Simulation summary

With r²SCAN, we obtain for monoclinic Ga2GeSiO7 (Cm) an enthalpy of formation of -2.21 eV atom⁻¹.
Calculations on trigonal BiAsSe2 (P3m1) with PET-OMAD-S (machine-learned potential) (remark: doubtful: it includes the strain energy of another functional's geometry) yield an enthalpy of formation of -0.19 eV atom⁻¹.
Calculations on cubic BaSrHfZrO6 (F-43m) (-1% biaxial strain parallel to (001)) with GGA-PBE yield a strain energy of 3.574 meV atom⁻¹ and an average in-plane stress (σxx + σyy)/2 (tensile > 0) of -3.739 GPa.
With r2SCAN+rVV10, we obtain for 1T-TaSe2 (-3% biaxial strain parallel to (0001)) a lowest zone-center optical phonon frequency (negative if imaginary) of 159.2 1/cm.
With PBE0, we obtain for monoclinic SnSi2O6 (C2) (under 6 GPa pressure) a calculated Eg (direct) of 6.128 eV.
Calculations on cubic CdTe with GGA-PBE yield an average volume per atom of 36.4 Å^3/atom. Measurements on CdTe (F-43m) find a volume of 34.01 Å³/atom (diffraction).
Calculations on rhombohedral InAlO3 (R32) with SevenNet-l3i5+D3(BJ) (machine-learned potential) yield an average volume per atom of 10.7 Å^3/atom.
With GGA-PBE, we obtain for tetragonal ZrGeO4 (P-4m2) an average volume per atom of 11.0 Å^3/atom. In the lab, ZrGeO4 (I41/a) shows a volume of 10.41 Å³/atom (diffraction).
With GGA-PBE, we obtain for hexagonal Li2Fe3TeO8 (P6_3mc) (+1.5% biaxial strain parallel to (0001)) a spin polarization P close to the Fermi level of -40.54 %, a largest single-site spin moment (m_max) of 3.844 μB, a strain energy of 2.200 meV atom⁻¹ and an average in-plane stress (σxx + σyy)/2 (tensile > 0) of 2.805 GPa.
With GFN1-xTB (tight binding), we obtain for wurtzite SiGe (P63mc) a calculated Eg (direct) of 1.044 eV.
With r²SCAN, we obtain for hexagonal CoAg (P6_3/mmc) a net magnetization of 0.93 μB/atom.
Calculations on monoclinic In3AlP2As2 (C2) with r²SCAN yield an enthalpy of formation of -0.45 eV atom⁻¹.